mBEEF predicts that monoclinic Sc2AgF8 [C2/m] has a density of electronic states g(E) within roughly 0.4 eV on either side of the Fermi level of 0.211 states/eV per atom.

DFT (PBEsol) predicts that tetragonal CaAuGa6 [P4/mmm] has a cell volume per atom of 19.4 A^3/atom.

DFT (r2SCAN) predicts that cubic Cs6OTe2 [Fm-3m] has a static dielectric constant κ of 10.2.

PET-OMat-S (machine-learned potential) gives Hf3ZnCd2Ga6 [C2/m] a B0 of 92 GPa.

hybrid DFT (HSE06) gives monoclinic BaLaZn2Si2 [C2/m] a calculated energy band gap of 0.00 eV.

hybrid DFT (HSE06) gives cubic Ni2SiO4 [Fd-3m] (under biaxial strain of -0.8% in the (110) plane) a density ρ of 5.391 g/cm³, a mean nearest-neighbor separation of 1.764 angstrom, a distance from silicon to the closest atom in its first coordination shell of 1.650 angstrom, a maximum first-shell Si–neighbour separation r_max of 1.652 angstrom and a strain perpendicular to the (110) plane of 0.668 %. In the lab, unstrained Ni2SiO4 (spinel, Fd-3m) shows a density of 5.35 g/cm³.

DFT (r2SCAN) gives Nb2MoZn [P4/mmm] a phonon-limited in-plane resistivity ρab at room temperature of 16.69 μΩ cm, a c-axis electron-phonon resistivity at room temperature of 21.59 μΩ cm, an electron-phonon coupling constant λ of 0.275 and a conduction-electron mean free path at room temperature of 9.670 nm.

GW (G0W0@HSE06) gives tetragonal BaWO4 (under biaxial strain of -3% in the (001) plane) a calculated energy band gap of 7.54 eV.

TM gives hexagonal La3Rh2In3 [P-62m] (in the Sc3Rh2In3 lattice) a density of electronic states g(E) within roughly 0.2 eV on either side of the Fermi level of 0.720 states/eV per atom.

optPBE-vdW predicts that monoclinic Cu2B2STeSe2 [C2] has a cell volume per atom of 17.9 A^3/atom.

vdW-DF3-opt1 predicts that Rb4HCl2Br [P2/m] (+0.5% uniaxial strain along [100]) has a cell volume per atom of 34.2 A^3/atom.

HISS predicts that triclinic W4Se3S3Te2 [P1] has a calculated energy band gap of 1.36 eV.

rVV10 gives monoclinic TlHgFCl2 [P21/m] an electron effective mass m* of 0.81 mₑ.

DFT (r2SCAN) predicts that Hf2MnRh [P4/mmm] (-1.6% uniaxial strain along [110]) has a softest optical mode frequency at q = 0 (negative if unstable) of 82.83 cm^-1.

WC predicts that CuAl4 [I4/mmm] has a density of electronic states g(E) within roughly 0.2 eV on either side of the Fermi level of 0.350 states/eV per atom.

DFT (r2SCAN) gives cubic Rb3OI [Pm-3m] (remark: without LO-TO splitting) a top zone-centre optical mode of 166 cm^-1.

PET-OMat-S (machine-learned potential) gives beta-SrCN2 a cell volume per atom of 17.7 A^3/atom. In experiments on SrCN2 (R-3m), the volume is 17.12 Å³/atom (293 K, diffraction).

vdW-DF-C09 gives rhombohedral NaAuF6 [R-3] a B0 of 33 GPa.

HLE17 gives rhombohedral SrAlInSnO6 [R3] an electron effective mass m* of 0.44 mₑ.

DFT (PBEsol) predicts that rhombohedral SrIrGe2 [R-3m] has a single-crystal elastic constant C13 of 50.09 GPa, a single-crystal elastic constant C33 of 91.80 GPa, a single-crystal elastic constant C44 of 45.61 GPa, a VRH Poisson's ratio of 0.326, a polycrystalline longitudinal sound velocity of 3.901 km/s and a shear sound speed (polycrystalline) of 1.981 km/s.

r2SCAN+SOC gives rhombohedral Nb2N [R-3m] (external pressure of 8 GPa) a density of electronic states g(E) within roughly 0.2 eV on either side of the Fermi level of 0.663 states/eV per atom and an average band velocity magnitude at EF of 4.131 10⁵ m/s.

hybrid DFT (HSE06) predicts that hexagonal GeHgSeTe [P-6m2] has a density of electronic states g(E) within roughly 0.2 eV on either side of the Fermi level of 0.057 states/eV per atom.

DFT (r2SCAN) gives monoclinic Hg2MgSeTe2 [Cm] a mean Mg-site bond distance (CN = 4) of 2.737 angstrom.

DFT (r2SCAN) gives rhombohedral SrNiMn2 [R3m] (remark: not the ground state) a magnetization M of 2.17 μB/atom.